Simulation summary

Task: estimate the r2SCAN+rVV10 result for Bi2 Te3 (P6_3/mmc, hexagonal) (spin-paired calculation).
Answer: atomic volume 35.8 A^3/atom
Experimentally, Bi2 Te3 (R-3m) has a volume of 33.95 Å³/atom (diffraction).

Q: What does HSE06 give for Ag1 Br1 (P-3m1, trigonal) (spin-paired calculation)?
A: The atomic volume is 29.0 A^3/atom.
Measurements on Ag1 Br1 (Fm-3m) find a volume of 24.04 Å³/atom (diffraction).

Task: estimate the r2SCAN+U result for LiNiFeV2O8 (P1).
Answer: atomic volume 11.2 A^3/atom

Q: What does r2SCAN+rVV10 give for C2 Cl3 O4 Y1 (C2/m, monoclinic)?
A: The atomic volume is 20.6 A^3/atom.

Q: What does r2SCAN give for Eu1 Ir1 Ni1 (P4_122, tetragonal)?
A: The atomic volume is 17.0 A^3/atom.

Q: What does HSEsol give for Rb1 S5 Sc1 Zn3 (R3m, rhombohedral)?
A: The atomic volume is 21.0 A^3/atom.

Task: estimate the r2SCAN+rVV10 result for Cs4CrReP4 (C2/m).
Answer: atomic volume 32.4 A^3/atom

Task: estimate the PBE result for Ba3SiO4Te (P3m1).
Answer: atomic volume 24.3 A^3/atom

Q: What does PBE give for UBC (Cmcm)?
A: The atomic volume is 11.8 A^3/atom.

Q: What does PBE give for LaCo2Ni2B4 (P42)?
A: The atomic volume is 10.9 A^3/atom.

Q: What does HSE06 give for Ag1 Au1 S2 (P4_2/mmc, tetragonal)?
A: The atomic volume is 22.2 A^3/atom.

Q: What does r2SCAN+U give for Be1 F4 Fe1 (I-4, tetragonal)?
A: The atomic volume is 16.9 A^3/atom.

Q: What does r2SCAN give for Ni2 Sn1 Ta1 (Fm-3m, cubic)?
A: The atomic volume is 14.4 A^3/atom.

Task: estimate the r2SCAN+rVV10 result for Li2SrSnTe4 (I-42m).
Answer: atomic volume 31.6 A^3/atom

Task: estimate the r2SCAN result for Ca4 Fe4 O11 (Pm, monoclinic).
Answer: atomic volume 11.4 A^3/atom

Task: estimate the r2SCAN result for Cl6 K3 N1 (P3, trigonal).
Answer: atomic volume 38.4 A^3/atom

Q: What does r2SCAN+rVV10 give for KRaCl3 (Cmcm)?
A: The atomic volume is 32.8 A^3/atom.

Task: estimate the PBE result for LaFeGe3 (I4mm).
Answer: atomic volume 19.1 A^3/atom
Experimentally, it has a volume of 19.01 Å³/atom (295 K, diffraction).

Q: What does r2SCAN give for Ti2Co2Pt (Cmcm)?
A: The atomic volume is 13.6 A^3/atom.

Q: What does r2SCAN+U give for F6 K1 Mn1 Na2 (P-3, trigonal)?
A: The atomic volume is 13.5 A^3/atom.

Task: estimate the r2SCAN+rVV10 result for I3 Pt1 (C2/c, monoclinic).
Answer: atomic volume 33.2 A^3/atom

Task: estimate the r2SCAN+rVV10 result for Ba2 Hf1 P2 S1 (P-3m1, trigonal).
Answer: atomic volume 26.8 A^3/atom

Task: estimate the r2SCAN+rVV10 result for Br1 I5 Pd1 Rb2 (I4mm, tetragonal).
Answer: atomic volume 37.1 A^3/atom

Q: What does r2SCAN give for Ca1 Mn2 O6 Pr1 (P2_1/m, monoclinic)?
A: The atomic volume is 11.1 A^3/atom.

Q: What does r2SCAN give for Ho2Cu4Ge3Si (P4mm)?
A: The atomic volume is 16.2 A^3/atom.

Q: What does r2SCAN+U give for Fe3 O10 V2 (P-1, triclinic)?
A: The atomic volume is 12.1 A^3/atom.

Task: estimate the PBE result for Ba1 Pt1 Te1 (P6_3/mmc, hexagonal).
Answer: atomic volume 29.6 A^3/atom

Task: estimate the PBE result for Ir1 Li2 Mg1 (F-43m, cubic).
Answer: atomic volume 14.9 A^3/atom

Task: estimate the PBE result for K4 O4 Pb1 (P-1, triclinic).
Answer: atomic volume 22.6 A^3/atom
Experimentally, K4 O4 Pb1 (P-1) has a volume of 20.79 Å³/atom (diffraction).

Q: What does r2SCANh give for Ag2 B1 Ga1 S4 (I-4, tetragonal)?
A: The atomic volume is 18.7 A^3/atom.

Q: What does r2SCAN give for As2 Co1 Na1 Ni1 (I-4m2, tetragonal)?
A: The atomic volume is 16.2 A^3/atom.

Task: estimate the HSE06 result for Hf4 O13 Ta2 (P-1, triclinic).
Answer: atomic volume 10.5 A^3/atom